orthorhombic ordered In0.5Ga0.5N (#31), (100) facet, d_slab = 5.1 Å / HSE06@PBE / calculated minimum vertical band gap 1.489 eV; vs expt.: In0.5Ga0.5N (alloy, wurtzite, P63mc): band gap = 1.75 eV (film, 295 K, optical absorption)